Simulation summary

Task: estimate the GLLB-SC result for SnSiO4 in Cmmm (+2% biaxial strain in the (010) plane).
Answer: theoretical lowest direct band-gap energy E<sub>dir</sub> 4.016 eV

Q: What does TM give for rock-salt YN in Fm-3m, cubic (uniaxially strained by -1.5% along [001])?
A: The strain energy per atom is 3.504 meV per atom and the uniaxial stress (tension positive) is -5.098 GPa.

Task: estimate the PET-OMAD-S (machine-learned potential) result for fluorite-type PtSn<sub>2</sub>.
Answer: atomic volume 22.3 A^3/atom
When PtSn2 (Fm-3m) is measured, the volume is 22.25 Å³/atom (diffraction).

Task: estimate the r²SCAN result for MgCu<sub>2</sub>HfTe<sub>4</sub> in I-42m, tetragonal (-3% isotropic strain within the (001) plane).
Answer: strain energy per atom 9.054 meV per atom and mean in-plane stress σ<sub>∥</sub> (positive = tensile) -1.643 GPa

Task: estimate the HSE result for PbTi2O5 in C2.
Answer: average distance from the Pb site to its first coordination shell 2.683 Å

Task: estimate the r²SCAN result for Ga3AlN2P2 in Cm (+1.5% uniaxial strain along [010]).
Answer: lattice parameter a 12.81 Å, unit cell dimension b 3.556 Å, lattice parameter c 6.049 Å, density 4.412 g cm⁻³, average distance from each atom to its closest neighbor 2.062 Å and shortest bond length from Ga to its first coordination sphere 1.970 Å

Task: estimate the AM05 result for RbScO<sub>2</sub> in I-42d, tetragonal.
Answer: atomic volume 19.0 A^3/atom
In experiments on RbScO2 (P63/mmc), the volume is 14.63 Å³/atom (diffraction).

Task: estimate the r²SCAN result for SrNbP<sub>2</sub>O<sub>8</sub> in C2/m, monoclinic.
Answer: atomic volume 13.6 A^3/atom

Task: estimate the r²SCAN result for VPt<sub>3</sub> in Fmmm, orthorhombic.
Answer: lattice parameter a 5.459 Å, unit cell dimension b 5.461 Å, lattice parameter c 7.905 Å, density 17.93 g cm⁻³, average distance from each atom to its closest neighbor 2.729 Å and average bond length from V to its 12 closest atoms 2.752 Å

Task: estimate the PET-OMat-S (machine-learned potential) result for NiCo2Ge2 in P3m1 (remark: without LO-TO splitting).
Answer: highest optical phonon frequency at Γ 337 cm-1

Task: estimate the GGA-PBEsol result for Cs<sub>2</sub>RbZn<sub>3</sub>H<sub>9</sub> in R-3m, rhombohedral.
Answer: lowest optical-branch frequency at the BZ center (negative for an imaginary mode) -455.6 cm-1

Q: What does r²SCAN give for SnSi<sub>3</sub> in P3m1, trigonal (+0.75% isotropic strain within the (0001) plane)?
A: The strain along the (0001) plane normal is -0.225 %.

Q: What does MACE-MPA-0 (machine-learned potential) give for Ba2ZnO2Br2 in C2/m?
A: The lowest optical-branch frequency at the BZ center (negative for an imaginary mode) is 37.96 cm-1.

Q: What does HSE give for MgNiP in P4/nmm, tetragonal (remark: doubtful: it includes the strain energy of another functional's geometry)?
A: The ΔH<sub>f</sub> is -0.65 eV per atom.

Task: estimate the rev-vdW-DF2 result for Rh3Ru3MoTa in P-6m2.
Answer: ΔH<sub>f</sub> -0.28 eV per atom

Task: estimate the GGA-PBEsol result for ScInN<sub>2</sub> in Pmn2<sub>1</sub>, orthorhombic.
Answer: m<sub>h</sub>* (harmonic average over directions) 1.095 m0, G<sub>VRH</sub> 45.94 GPa, isotropic Young's modulus in the Voigt–Reuss–Hill (VRH) scheme 124.4 GPa, isotropic Poisson ratio (VRH) 0.354 and longitudinal acoustic velocity (polycrystalline average) 6.194 km s⁻¹

Task: estimate the MS0 result for L21 FeCo<sub>2</sub>Ge (uniaxially strained by +0.8% along [111]).
Answer: electronic DOS in a window of about ±0.2 eV centered on the Fermi energy 0.238 states/eV per atom, mean magnitude of the group velocity on the Fermi surface 6.702 10⁵ m/s, DOS spin polarization near E<sub>F</sub> 31.99 %, largest on-site spin moment 3.047 μ_B, strain energy per atom 0.750 meV per atom and uniaxial stress (tension positive) 2.600 GPa

Task: estimate the revPBE0 result for KNa<sub>2</sub>Au<sub>3</sub>P<sub>2</sub> in R-3m, rhombohedral.
Answer: theoretical bandgap energy 1.77 eV

Task: estimate the r²SCAN result for ZnLaPt in P4/nmm, tetragonal.
Answer: room-temperature resistivity 34.2 μΩ cm

Task: estimate the AM05 result for TiRhAl<sub>2</sub> in P4mm, tetragonal.
Answer: atomic volume 14.6 A^3/atom

Q: What does GGA-PBEsol give for CGe<sub>2</sub>Pb<sub>5</sub> in I-42m, tetragonal?
A: The ΔH<sub>f</sub> is 0.63 eV per atom.

Task: estimate the r2SCAN+rVV10 result for zircon-type HfSiO<sub>4</sub> (uniaxially strained by +1% along [001]).
Answer: strain energy per atom 1.335 meV per atom and uniaxial stress (tension positive) 3.967 GPa

Task: estimate the SevenNet-l3i5 (machine-learned potential) result for MgBeZn<sub>2</sub>O<sub>4</sub> in I-42m, tetragonal (remark: without LO-TO splitting).
Answer: highest optical phonon frequency at Γ 637 cm-1

Task: estimate the rev-vdW-DF2 result for 3R-WS<sub>2</sub> in R3m, rhombohedral (+3% isotropic strain within the (0001) plane).
Answer: atomic volume 18.8 A^3/atom
When unstrained WS2 (R3m) is measured, the volume is 17.74 Å³/atom (diffraction).

Task: estimate the r²SCAN result for MnO in P6<sub>3</sub>mc, hexagonal (same cell size and shape as CdO).
Answer: lowest optical-branch frequency at the BZ center (negative for an imaginary mode) 71.52 cm-1

Q: What does vdW-DF-cx give for LaTi<sub>2</sub>CoPd in I4mm, tetragonal?
A: The electronic DOS in a window of about ±0.2 eV centered on the Fermi energy is 0.790 states/eV per atom.

Task: estimate the PET-OMat-S (machine-learned potential) result for ZrMo<sub>2</sub>SiC<sub>4</sub> in P3m1, trigonal (-1% isotropic strain within the (10-10) plane).
Answer: atomic volume 12.9 A^3/atom

Q: What does MVS give for ScGaN<sub>2</sub> in R-3m, rhombohedral (under 2.5 GPa pressure)?
A: The theoretical bandgap energy is 1.91 eV.

Task: estimate the HISS result for Ti<sub>2</sub>VSi<sub>2</sub> in P4/mbm, tetragonal (uniaxially strained by -0.5% along [110]).
Answer: theoretical bandgap energy 0.00 eV

Task: estimate the WC result for Zr<sub>3</sub>Sc<sub>3</sub>Ru<sub>2</sub>Pt<sub>4</sub> in I4/mmm, tetragonal.
Answer: electronic DOS in a window of about ±0.4 eV centered on the Fermi energy 0.637 states/eV per atom

Q: What does HSE give for CsKBr<sub>2</sub> in R-3m, rhombohedral?
A: The lowest optical-branch frequency at the BZ center (negative for an imaginary mode) is 56.84 cm-1.

Task: estimate the MACE-MPA-0 (machine-learned potential) result for Cu<sub>2</sub>ZnSiS<sub>2</sub>Se<sub>2</sub> in C2, monoclinic.
Answer: G<sub>VRH</sub> 26.59 GPa, isotropic Young's modulus in the Voigt–Reuss–Hill (VRH) scheme 70.61 GPa, isotropic Poisson ratio (VRH) 0.328, longitudinal acoustic velocity (polycrystalline average) 4.767 km s⁻¹, transverse elastic wave velocity in the polycrystal 2.413 km s⁻¹ and θ<sub>D</sub> from elastic constants 296.1 K